Calculated properties

At the BEEF-vdW level, TiNbMoCo (F-43m) shows a volume per atom of 15.1 Å^3/atom. At the PET-OMat-S+D3(BJ) (machine-learned potential) level, BeMgSn2P4 (I-42m) shows a volume per atom of 21.8 Å^3/atom. According to PBEsol, Ag4Au4Se3S (Cm) has a volume per atom of 23.1 Å^3/atom. At the SevenNet-0 (machine-learned potential) level, TiNiSi4 (P4/mmm) shows a volume per atom of 15.1 Å^3/atom. At the HISS level, Sr2CdIn3 (Cm) shows a volume per atom of 29.5 Å^3/atom. In experiments on NbRh (P4/mmm), the volume is 15.38 Å³/atom (diffraction). According to HISS, NbRh (P2/m) has a volume per atom of 15.4 Å^3/atom. At the r2SCAN level, K2SnTaO6 (Fm-3m) shows a volume per atom of 13.2 Å^3/atom. According to PBEsol, cubic perovskite BaSiO3 has a volume per atom of 10.8 Å^3/atom.